RPBE run on W2CoB2 in Immm finished: lattice constant a = 3.1991 Å, unit-cell parameter b = 4.5897 Å, lattice parameter c = 7.1399 Å [measured: a = 3.177 Å (quoted experimental cell, on the paper's own axes)]
rev-vdW-DF2 run on single substitutional B impurity in the surface plane of Mo(111) finished: signed vertical distance of B above the clean slab's top atoms = -0.50 Å, off-centre displacement of the boron atom = 0.50 Å, B–Mo nearest-neighbour distance = 2.11 Å, Bader charge on B = -0.79 e, maximum displacement of the host atoms = 0.17 Å
transition-state theory on rev-vdW-DF2//r2SCAN+rVV10 run on bare W(110), reaction Ru(EtCp)2 → C14H17Ru* + H* (by C-H scission; Ru(EtCp)2 = bis(ethylcyclopentadienyl)ruthenium) at a full inhibitor layer of pyridine (bound by pyridine → C5H4N* + ½ H2; 4.7 per nm²), less one molecule per cell,, 1.48 nm² cell, gas at 10 Pa (remark: not checked against measurements; the inhibitors move aside, over an unknown barrier; with estimated vibrations) finished: E_a(from adsorbed state, 250 °C) in the Arrhenius rate law = 1.06 eV, log10(k/s⁻¹) from the adsorbed state at 250 °C = 2.4, log10 of the backward rate constant (s⁻¹) at 250 °C = 6.7, log10 of the reaction probability per surface collision at 250 °C = -6.5
DD-PBE0 on HSE06 geometries run on wurtzite AlN, carbon on the nitrogen site complexed with the hydrogen interstitial, charge -1, spin 1/2, about Cs symmetry, nucleus: Al with 3 N at 1.90 to 1.92 Å and 1 C at 1.92 Å, 3.64 Å from the atom with the most spin (remark: this charge is never the stable one; the isotropic part lacks core polarization) finished: ²⁷Al isotropic hyperfine coupling constant = 172 MHz, ²⁷Al dipolar hyperfine coupling b (A_∥ = a_iso + 2b) = 12.1 MHz
HSE06-D3//r2SCAN+rVV10 run on SO2 adsorbed on α-cristobalite SiO2(101) with 2.4 OSiMe3 and 2.4 OH per nm², coverage 0.61 per nm², reacted: CH3SO2 (with CH3 from the surface, on Si) (remark: not checked against measurements; one of several forms of this termination; other products may be lower) finished: adsorption energy with surface reaction, referenced to the gas-phase molecule (exothermic negative) = -1.36 eV
r2SCAN with a full core hole run on amorphous In-Ga-Zn oxide (In:Ga:Zn = 1:1:4), O atom (neighbours Ga at 1.83 Å (which has 4 O), Zn at 1.92 Å (4 O), In at 2.28 Å (6 O)), defect-free, quenched sample 2, rearranged to a lower form, 1 eV broadening, energy scale calibrated to ZnO's measured peak (remark: such values missed their lab check; a learned potential made the glass) finished: O K-edge onset energy (σ = 0.25 Mb) = 531.74 eV, centroid energy of the O K-edge absorption spectrum between 528 and 548 eV = 538.53 eV, location of the 1st of 3 maxima in the O K-edge absorption cross-section = 534.0 eV, energy position of oxygen K-edge XANES peak 2 of 3 = 536.0 eV, O K-edge photoabsorption peak location (no. 3 of 3) = 543.8 eV
DLPNO-CCSD(T)/CBS//B3LYP-D4 plus ωB97M-V/SMD solvation run on Si–Si bond scission in SiH3-SiH3 (Si cluster model) by aqueous HF2⁻, 3 additional explicit water molecules, 1 M etchant, associative mechanism (remark: this method missed its lab check) finished: Gibbs energy of activation at 25 °C taken as the largest increase from the reactants or any preceding minimum = 102.7 kJ/mol, lg(k/s⁻¹) per bond from Eyring theory at 25 °C and c(etchant) = 1 mol/L = -5.2
transition-state theory on r2SCAN+rVV10 run on amorphous Si3N4 with 4.3 NH2 and 4.3 NH per nm², reaction N-H* + Hf(NMe2)4 → N-Hf(NMe2)3* + HNMe2 (Hf(NMe2)4 = tetrakis(dimethylamido)hafnium) at a full inhibitor layer of butanoic acid (bound by nPrCOOH + NH2* → C4H7O2* + NH3; 4.3 per nm²), less one molecule per cell,, 1.16 nm² cell, gas at 10 Pa (remark: not checked against measurements; an unconfirmed saddle; its edge-sharing tetrahedra may be unusually reactive; one patch of a glass that a learned potential made; the separated products may be too high; the slab has a lower form; with estimated vibrations) finished: log10 of the net rate per site in s⁻¹ at 150 °C, ignoring competing reactions = -20.5, log10 of the net rate per site in s⁻¹ at 250 °C, ignoring competing reactions = -17.8, log10 of the net rate per site in s⁻¹ at 350 °C, ignoring competing reactions = -16.0
PBEsol ΔSCF on r2SCAN+rVV10 geometries run on clean a-InGaZnO4 slab, C atom (bonded to 3 H and In; C-In 2.18 Å) of intact adsorbed (3-dimethylaminopropyl)dimethylindium, coverage 0.86 × 10¹⁴ cm⁻² (remark: not checked against measurements; one small patch, and a learned potential made the glass; partly dissociated, with a bond stretched by over 18%; at best metastable, as a reacted form is lower) finished: core-level C 1s binding-energy shift (relative to C bonded to 3 H and In in gaseous InMe2(dmp)) = 1.38 eV
rev-vdW-DF2 run on HI adspecies on the Si termination of Mo3Si(110) (remark: this method missed its lab check on binding energies; some starts fell apart, so it may be short-lived) finished: harmonic Gibbs free energy of adsorption at 10 Pa and 200 °C = 0.54 eV, harmonic Gibbs free energy of adsorption at 10 Pa and 300 °C = 0.75 eV, harmonic Gibbs free energy of adsorption at 10 Pa and 400 °C = 0.97 eV
r2SCAN with semicore states run on amorphous oxide with a metal composition of In:Ga:Zn = 2:1:1, O atom (bonded to 2 In and 1 Zn at 1.90 to 2.05 Å), undefected host, quenched structure no. 2 (remark: such values missed their lab check; a learned potential made the glass) finished: C_Q(¹⁷O) = 4.19 MHz
r2SCAN run on zinc blende InP, phosphorus antisite on the indium site, charge state 0 (remark: such values missed their lab check, which had only other elements; one k-point can split like atoms by about 0.3 eV) finished: P 2p E_B(defective) − E_B(pristine) in the initial-state picture for an atom 0.7 Å from the defect centre = 1.54 eV, P 2p core-electron binding energy shift ΔCEBE referenced to defect-free bulk (initial-state model, mean of 3 atoms at a distance of 2.2 Å from the defect centre) = 0.62 eV, P 2p E_B(defective) − E_B(pristine) in the initial-state picture for an atom 2.9 Å from the defect centre = -0.60 eV, In 3d core-electron binding energy shift ΔCEBE referenced to defect-free bulk (initial-state model, mean of 3 atoms at a distance of 3.7 Å from the defect centre) = 0.01 eV, In 3d core-electron binding energy shift ΔCEBE referenced to defect-free bulk (initial-state model, mean of 2 atoms at a distance of 4.2 Å from the defect centre) = 0.21 eV, P 2p core-electron binding energy shift ΔCEBE referenced to defect-free bulk (initial-state model, mean of 3 atoms at a distance of 4.4 Å from the defect centre) = -0.02 eV